crystal  symmetry  system  method  remark  volume [Å³/atom]  lab value
Cd7 S5 Se1 Te1  No. 160  -  r2SCAN meta-GGA  -  21.8  -
A15 V3Au  -  -0.75% (111) biaxial strain  DFT (PBEsol)  -  13.8  unstrained V3Au (Pm-3m): volume 15.57 Å³/atom (diffraction)
Fe2 Pt1  No. 164  P = 5 GPa  HSE06 hybrid DFT  -  13.5  -
ordered W0.5Mo0.5P1.25As0.75  No. 8  -  DFT (PBEsol)  -  15.3  -
Al3 As1 P2  No. 156  -  GFN1-xTB (tight binding)  -  21.5  -
C10H7P3  No. 2  -  r2SCAN+D3(BJ)  -  12.3  -
ST12 Si  -  -  GFN1-xTB (tight binding)  -  20.2  Si (Fd-3m): volume 20.02 Å³/atom (diffraction)
Ca2 In3 Mg1 Ni4  No. 115  -  SevenNet-0 (machine-learned potential)  doubtful: it relaxed to a cell whose proportions differ from the given one's by over 8%  19.9  -